Task: estimate the r²SCAN+U result for rhombohedral Mn2O3 [R3].
Answer: mean atomic volume 10.0 Å3/atom
Measurements on Mn2O3 (Ia-3) find a volume of 10.44 Å³/atom (diffraction).

Q: What does r²SCAN+U give for monoclinic Na3CrF6 [P21/c]?
A: The mean atomic volume is 12.1 Å3/atom.
When it is measured, the volume is 12.39 Å³/atom (diffraction).

Q: What does r²SCAN+rVV10 give for monoclinic Ba3AgZnP3 [P21/m]?
A: The mean atomic volume is 27.9 Å3/atom.

Q: What does DFT-PBE give for rhombohedral SbBO3 [R3]?
A: The mean atomic volume is 34.3 Å3/atom.